Compound	Symmetry	Functional	Result	experiment
WBe2C2	P63/mmc	the learned potential PET-MAD, at its own relaxed structure and not DFT's	volume per atom (ML potential) 8.16 A^3/atom; MLIP formation energy -0.219 eV/atom; energy above competing phases from a machine-learned potential 22 meV atom⁻¹	-
Na3BiO4	Cmmm	the learned potential PET-MAD, at its own relaxed structure and not DFT's	volume per atom (ML potential) 12.86 A^3/atom; energy above competing phases from a machine-learned potential 37 meV atom⁻¹	Na3BiO4 (P2/c): volume = 13.08 Å³/atom (diffraction)
Li4MoO5	I4	the learned potential PET-MAD, at its own relaxed structure and not DFT's	volume per atom (ML potential) 8.88 A^3/atom; MLIP formation energy -2.333 eV/atom; energy above competing phases from a machine-learned potential 22 meV atom⁻¹	Li4MoO5 (P-1): volume = 8.91 Å³/atom (diffraction)
Li2Ag2GeS4	Ibam	the learned potential PET-MAD, at its own relaxed structure and not DFT's	volume per atom (ML potential) 26.55 A^3/atom; MLIP formation energy -0.658 eV/atom; energy above competing phases from a machine-learned potential 79 meV atom⁻¹	-
copper silver sulfide	P-1	the learned potential PET-MAD, at its own relaxed structure and not DFT's	volume per atom (ML potential) 16.77 A^3/atom; MLIP formation energy -0.060 eV/atom; energy above competing phases from a machine-learned potential 123 meV atom⁻¹	AgCuS (Pmc21): volume = 17.63 Å³/atom (120 K, diffraction)
cadmium aluminum selenide	P-42m	the learned potential PET-MAD, at its own relaxed structure and not DFT's	volume per atom (ML potential) 28.12 A^3/atom; MLIP formation energy -0.746 eV/atom; energy above competing phases from a machine-learned potential 234 meV atom⁻¹	CdAl2Se4 (I-4): volume = 25.20 Å³/atom (diffraction)
Ba4SrO5	P63/mmc	the learned potential PET-MAD, at its own relaxed structure and not DFT's	volume per atom (ML potential) 20.44 A^3/atom; MLIP formation energy -2.855 eV/atom; energy above competing phases from a machine-learned potential 44 meV atom⁻¹	-
Ti12Os3As	Pm-3m	the learned potential PET-MAD, at its own relaxed structure and not DFT's	volume per atom (ML potential) 15.69 A^3/atom; MLIP formation energy -0.380 eV/atom; energy above competing phases from a machine-learned potential 120 meV atom⁻¹	-
sodium metabismuthate	Cmcm	the learned potential PET-MAD, at its own relaxed structure and not DFT's	volume per atom (ML potential) 13.20 A^3/atom; energy above competing phases from a machine-learned potential 43 meV atom⁻¹	NaBiO3 (R-3): volume = 14.30 Å³/atom (diffraction)
Y3Ru3Si2	Cmcm	the learned potential PET-MAD, at its own relaxed structure and not DFT's	volume per atom (ML potential) 19.14 A^3/atom; MLIP formation energy -0.659 eV/atom; energy above competing phases from a machine-learned potential 92 meV atom⁻¹	-
Pd2HgIn	P4/mmm	the learned potential PET-MAD, at its own relaxed structure and not DFT's	volume per atom (ML potential) 17.55 A^3/atom; MLIP formation energy -0.410 eV/atom; energy above competing phases from a machine-learned potential 32 meV atom⁻¹	-
Cs2SrO4	Fddd	the learned potential PET-MAD, at its own relaxed structure and not DFT's	volume per atom (ML potential) 22.77 A^3/atom; MLIP formation energy -1.639 eV/atom; energy above competing phases from a machine-learned potential -5 meV atom⁻¹	-
Li2RhH7	Fmm2	the learned potential PET-MAD, at its own relaxed structure and not DFT's	volume per atom (ML potential) 7.63 A^3/atom; MLIP formation energy -0.274 eV/atom; energy above competing phases from a machine-learned potential 40 meV atom⁻¹	-
Li2Ag2SiTe4	Pban	the learned potential PET-MAD, at its own relaxed structure and not DFT's	volume per atom (ML potential) 32.98 A^3/atom; MLIP formation energy -0.398 eV/atom; energy above competing phases from a machine-learned potential 81 meV atom⁻¹	-